First-principles data

crystal & symmetry & case & functional & remark & result & experimental value \\
\hline
Ag$_{6}$CdSb & Pmm2, No. 25 & - & phonons alone in PBEsol, at 300 K & - & electron mean free path at room temperature 13.9 nm & - \\
α-HgS & - & - & r²SCAN+rVV10 & without LO-TO splitting & highest-frequency Γ mode without LO–TO splitting 339 cm-1 & highest zone-centre phonon = 342 cm⁻¹ (Raman and infrared spectroscopy) \\
Y2O2Te & I4/mmm & - & DD-r²SCANH with spin-orbit coupling & - & theoretical energy gap 2.15 eV & - \\
Sr$_{3}$Cu$_{2}$As$_{2}$F$_{2}$ & R$\bar{3}$m, No. 166 & - & DFT (r2SCAN) & - & smallest direct gap of the r2SCAN band structure underlying the model 0.59 eV & - \\
LuWSe$_{2}$Br$_{3}$ & P3, No. 143 & - & r²SCAN+rVV10 & - & volume 27.6 Å³ per atom & - \\
gamma-PdCl2 & P21/c & gap: HSE06, wavelength: 589, thickness: 500 & r²SCAN+rVV10 with independent particles and HSE06's gap, at long wavelengths & - & index of refraction n(λ → ∞) at the independent-particle level 2.32; static birefringence Δn (IPA) 0.479 & refractive index = 2.04 (monoclinic, at 589 nm, middle principal value) \\
ThOsSi & P4/nmm, No. 129 & - & DFT (r2SCAN) & - & largest site-resolved magnetic moment 0.05 μ_B; saturation magnetic polarisation J$_{s}$ 0.04 T; magnitude of the spin polarization at the Fermi level 79 % & - \\
half-Heusler MgPdSb & F-43m & - & r²SCAN, for the best-conducting or the mean polarisation & - & energy of the lowest-lying plasmon mode for the most conducting or the mean polarization 2.12 eV & - \\
LaMoSbO$_{6}$ & P$\bar{4}$2$_{1}$m, No. 113 & - & hybrid DFT (HSE06) & - & theoretical energy gap 4.12 eV & - \\
NaSnAs & P6$_{3}$mc, No. 186 & - & hybrid DFT (HSE06) & - & theoretical minimum direct band gap 1.36 eV & smallest direct gap = 0.76 eV (powder, diffuse reflectance) \\
SrLa5Cd2 & P4/mmm & - & PET-OMat, harmonic (on a structure that the potential relaxed and DFT didn't) & - & wavenumber of the lowest-lying q = 0 optical phonon computed with an ML potential (negative for an unstable mode) 33 cm-1; ω$_{max}$(Γ) (MLIP, no LO-TO splitting) 105 cm-1; MLIP-predicted frequency of the softest cell-doubling mode (negative for an unstable mode) -5 cm-1; phonon ω$_{max}$ (MLIP) 121 cm-1 & - \\
YHCl & P4/nmm, No. 129 & - & r²SCAN+rVV10 & - & theoretical energy gap 0.00 eV & - \\
K3InSiS4 & P21 & - & DFT (r2SCAN) & - & ρ 2.48 g/cm3; cohesive energy of the solid 3.54 eV atom⁻¹ & - \\
Ca$_{2}$Cu$_{2}$I & R$\bar{3}$m, No. 166 & - & DFT (r2SCAN) & - & net spin moment 0.00 μ_B/atom & - \\
AlNb$_{2}$O$_{2}$(PO$_{4}$)$_{3}$ & P1, No. 1 & - & DFT (r2SCAN) & - & static dielectric constant κ 5.6 & - \\
Pb3Sb2Te6 & R-3m & - & r²SCAN+rVV10 & - & ρ 7.35 g/cm3; E$_{compound}$ − E$_{competing}$ phases 11 meV/atom; cohesive energy of the solid 3.03 eV atom⁻¹ & - \\